Calculated properties

monoclinic NaLi2Lu3S6 (C2/m, #12)
functional: AK13
direction-averaged hole mass mh (harmonic mean): 0.870 m₀

rhombohedral BaSrICl3 (R3m, #160)
functional: DD-r2SCANH
calculated band gap: 7.33 eV

hexagonal Zr3Pb (P6_3/mmc, #194), lattice parameters set to Zr3Ga values
functional: PBEsol+SOC
density of electronic states g(E) within roughly 0.2 eV on either side of the Fermi level: 0.754 states/eV per atom

trigonal HfZrPtS6 (P3m1, #156)
functional: M08-SO
calculated lowest direct bandgap: 4.288 eV

hexagonal Ba2AuCuP2 (P-6m2, #187)
functional: r2SCAN
calculated density: 6.697 g cm⁻³
average nearest-neighbor distance: 2.781 angstrom
a-axis lattice constant: 4.316 angstrom
lattice parameter c: 9.178 angstrom
⟨dNN⟩ (Au site, 3-fold coordination): 2.492 angstrom

monoclinic GeSi2 (C2/m, #12)
functional: PBEsol
remark: without LO-TO splitting
highest-frequency Γ mode without LO–TO splitting: 499 1/cm

trigonal Ca2Ni3 (P-3m1, #164), lattice parameters set to Sr2Ni3 values
functional: WC
density of electronic states g(E) within roughly 0.2 eV on either side of the Fermi level: 0.956 states/eV per atom

tetragonal Rb2RuO2Cl4 (I4/mmm, #139)
functional: r2SCAN+D3(BJ)
lowest zone-center optical phonon frequency (negative if imaginary): -130.7 1/cm
average electronic part of the relative permittivity: 2.988
polarization-averaged long-wavelength refractive index: 1.729

Rh2AlB2 (I4/mmm)
functional: r2SCAN
formation energy: -0.48 eV atom⁻¹

orthorhombic ordered CGe0.5Si3.5 (Imm2, #44)
functional: PBEsol
speed of sound (shear waves, polycrystal): 4.819 km s⁻¹
ΘD (elastic): 632.5 K

monoclinic Ba2Bi2O2Te3 (C2/m, #12), lattice parameters set to Ba2Bi2O2Se3 values
functional: r2SCAN
average nearest-neighbor distance: 2.509 angstrom
avg. 1NN shell distance (Te site): 3.242 angstrom

Cu4TiTe2S2 (Fmm2)
functional: r2SCAN+SOC
atomic volume: 20.4 Å3/atom

orthorhombic InAlAsSb (P222_1, #17)
functional: PET-MAD-S 1.6 (machine-learned potential)
atomic volume: 28.7 Å3/atom

zabuyelite (Li2CO3) (C2/c)
functional: HSE06
calculated band gap: 7.20 eV
observed: optical gap 7.5 eV (roughly, between 7.1 and 7.6 eV by the onset's assumed shape, at 295 K, by reflection electron energy loss spectroscopy)

orthorhombic YPd (Cmcm, #63)
functional: rev-vdW-DF2
density of electronic states g(E) within roughly 0.2 eV on either side of the Fermi level: 0.668 states/eV per atom

trigonal Hf6CNO (P312, #149), -1.5% uniaxial strain parallel to [1-100]
functional: PET-OMAD-S (machine-learned potential)
remark: without LO-TO splitting
highest-frequency Γ mode without LO–TO splitting: 607 1/cm